DFT results

When CuFeO4Si (Fdd2) is calculated with r2SCAN+rVV10, the mean atomic volume is 10.2 Å³ per atom. In experiments on HgCl (I4/mmm), the volume is 27.35 Å³/atom (diffraction). We ran r2SCAN+D3 on HgCl (I4/mmm) and found that its mean atomic volume is 27.2 Å³ per atom.